zinc-blende CdSe (F-43m), Sr substituting for Cd, 1 in 16; ωB97X; calculated maximum gap around the Fermi energy: 5.538 eV; calculated ε(lowest unoccupied) − ε(highest occupied): 5.538 eV; vs measured: undoped CdSe (sphalerite, F-43m): band gap 1.7 eV (300 K, direct)
InN₆Sc₂Y₃ (P4mm), Y_In⁰, 48-atom cell; HSE; calculated maximum gap around the Fermi energy: 1.233 eV; calculated ε(lowest unoccupied) − ε(highest occupied): 1.233 eV
berndtite (tin disulfide) (P-3m1), Pd_Sn, 1 in 9; r2SCAN+rVV10; calculated maximum gap around the Fermi energy: 1.380 eV; calculated ε(lowest unoccupied) − ε(highest occupied): 1.380 eV; vs measured: undoped SnS2 (hexagonal, P-3m1): band gap 2.22 eV (300 K)
AgCs₂NbS₄ (P-1), Au_Ag, 1 in 4; DD-PBE0; calculated maximum gap around the Fermi energy: 3.877 eV; calculated ε(lowest unoccupied) − ε(highest occupied): 3.877 eV
Li2TlAlSe4 (I-4); r²SCAN; calculated maximum gap around the Fermi energy: 1.917 eV; calculated ε(lowest unoccupied) − ε(highest occupied): 1.917 eV
CsPbF3 (R3c), neutral F vacancy, 30-atom cell; HSE; calculated maximum gap around the Fermi energy: 2.281 eV; calculated ε(lowest unoccupied) − ε(highest occupied): 1.131 eV; total magnetic moment per cell: 1 Bohr magnetons; largest single-site spin moment (m_max): 0.254 Bohr magnetons
delafossite CuInO2 (R-3m), Ru substituting for Cu, 1 in 7; HSE; calculated maximum gap around the Fermi energy: 0.609 eV; calculated ε(lowest unoccupied) − ε(highest occupied): 0.609 eV; total magnetic moment per cell: 3 Bohr magnetons; largest single-site spin moment (m_max): 1.750 Bohr magnetons
1T-hafnium diselenide; rVV10; calculated maximum gap around the Fermi energy: 0.420 eV; calculated ε(lowest unoccupied) − ε(highest occupied): 0.420 eV; vs measured: band gap 1.1 eV
BrCsIRb (P4/mmm); HSE; calculated maximum gap around the Fermi energy: 4.969 eV; calculated ε(lowest unoccupied) − ε(highest occupied): 4.969 eV
monoclinic tungsten trioxide (P2₁/c), Zn_W (site 2 of 2), 1 in 8; HSE (remark: doubtful); calculated maximum gap around the Fermi energy: 0.997 eV; vs measured: undoped WO3 (P21/c): band gap 2.6 eV
WSTe (P1); r²SCAN; calculated maximum gap around the Fermi energy: 0.586 eV; calculated ε(lowest unoccupied) − ε(highest occupied): 0.586 eV
MgSiO3 post-perovskite (Cmcm), Pt substituting for Si, 25% Pt; HSE; calculated maximum gap around the Fermi energy: 3.936 eV; calculated ε(lowest unoccupied) − ε(highest occupied): 3.936 eV; vs measured: undoped MgSiO3 (enstatite, Pbca): band gap 8.8 eV (300 K, normal-incidence specular reflectance)
Ge2N2O (Cmc21), Si substituting for Ge, 1 in 16; HSE; calculated maximum gap around the Fermi energy: 4.595 eV; calculated ε(lowest unoccupied) − ε(highest occupied): 4.595 eV
Ga8Se3S5 (P1), neutral Ga vacancy (site 1 of 8), 32-atom cell; rVV10 (remark: doubtful: the moment doesn't fit the electron count, so bands are partly filled on this k-mesh); calculated maximum gap around the Fermi energy: 0.578 eV; calculated ε(lowest unoccupied) − ε(highest occupied): 0.000 eV
Gd₂O₇V₂ (P-1), v_V⁰ (4-fold site), 44-atom cell; HSE (remark: not the ground state; doubtful); calculated maximum gap around the Fermi energy: 2.109 eV
lanthanum stannate pyrochlore, Sc_Sn, 1 in 8; HSE; calculated maximum gap around the Fermi energy: 4.321 eV; calculated ε(lowest unoccupied) − ε(highest occupied): 0.000 eV; total magnetic moment per cell: 1 Bohr magnetons; largest single-site spin moment (m_max): 0.102 Bohr magnetons; vs measured: undoped La2Sn2O7 (pyrochlore, Fd-3m): band gap 4.5 eV
wurtz-stannite AgCd₂GaS₄, Te_S (site 3 of 3), 1 in 16; HISS; calculated maximum gap around the Fermi energy: 2.524 eV; calculated ε(lowest unoccupied) − ε(highest occupied): 2.524 eV; vs measured: undoped AgCd2GaS4 (Pmn21): band gap 2.15 eV (300 K)
I₆KScTl₂ (R3), Tlᵢ⁰, 30-atom cell; GGA-PBEsol; calculated maximum gap around the Fermi energy: 2.258 eV; calculated ε(lowest unoccupied) − ε(highest occupied): 0.000 eV
Y3Ag4InS8 (C2/m), Co substituting for Ag (site 1 of 3), 1 in 8; r2SCAN0 (remark: doubtful); calculated maximum gap around the Fermi energy: 2.127 eV; total magnetic moment per cell: 2 Bohr magnetons
AlGa₂Sb₃ (P31m); PBEsol0; calculated maximum gap around the Fermi energy: 1.504 eV; calculated ε(lowest unoccupied) − ε(highest occupied): 1.504 eV
Ba₂SeTe (P4/mmm), V_Te⁰, 32-atom cell; HSE (remark: doubtful); calculated maximum gap around the Fermi energy: 2.105 eV
AlO₄W (C2/m), Sb_W, 1 in 6; DD-PBE0 (remark: doubtful: the run may have ended in a false, metastable or unconverged electronic or spin state); calculated maximum gap around the Fermi energy: 1.721 eV; calculated ε(lowest unoccupied) − ε(highest occupied): 0.000 eV; largest single-site spin moment (m_max): 0.118 Bohr magnetons
HfO₈P₂Sr (C2/m), Ge_P, 1 in 6; r²SCAN; calculated maximum gap around the Fermi energy: 4.642 eV; calculated ε(lowest unoccupied) − ε(highest occupied): 0.870 eV
Ga₃In₅Se₇Te (Pm); vdW-DF2; calculated maximum gap around the Fermi energy: 0.377 eV; calculated ε(lowest unoccupied) − ε(highest occupied): 0.377 eV
F₆NaRu (R-3), Fe_Ru, 1 in 4; HLE16 (remark: doubtful); calculated maximum gap around the Fermi energy: 0.916 eV
MgCd3SeTe3 (R3m), neutral Te vacancy (site 2 of 3), 32-atom cell; GW (G0W0@r2SCAN); calculated maximum gap around the Fermi energy: 1.887 eV; calculated ε(lowest unoccupied) − ε(highest occupied): 1.887 eV
K₂PbSSe (P-1), V_S⁰, 30-atom cell; HSE12s; calculated maximum gap around the Fermi energy: 1.001 eV; calculated ε(lowest unoccupied) − ε(highest occupied): 1.001 eV
Al₇As₃InP₅ (Cm), V_As⁰ (site 2 of 3), 32-atom cell; optPBE-vdW (remark: doubtful: the moment doesn't fit the electron count, so bands are partly filled on this k-mesh); calculated maximum gap around the Fermi energy: 0.398 eV; calculated ε(lowest unoccupied) − ε(highest occupied): 0.000 eV
NiO₆PoSr₂ (C2/m); PBEsol0; calculated maximum gap around the Fermi energy: 1.076 eV; calculated ε(lowest unoccupied) − ε(highest occupied): 1.076 eV
barium nickelate (P6₃mc), Pd_Ni, 1 in 6; r2SCAN0 (remark: doubtful); calculated maximum gap around the Fermi energy: 4.438 eV; calculated ε(lowest unoccupied) − ε(highest occupied): 4.438 eV
YSc2InN4 (Pmmm); HSE; calculated maximum gap around the Fermi energy: 1.722 eV; calculated ε(lowest unoccupied) − ε(highest occupied): 1.722 eV
chalcopyrite-type CuN₂P, As_N, 1 in 20; r²SCAN (remark: doubtful: the cell isn't fully relaxed); calculated maximum gap around the Fermi energy: 1.508 eV; calculated ε(lowest unoccupied) − ε(highest occupied): 1.508 eV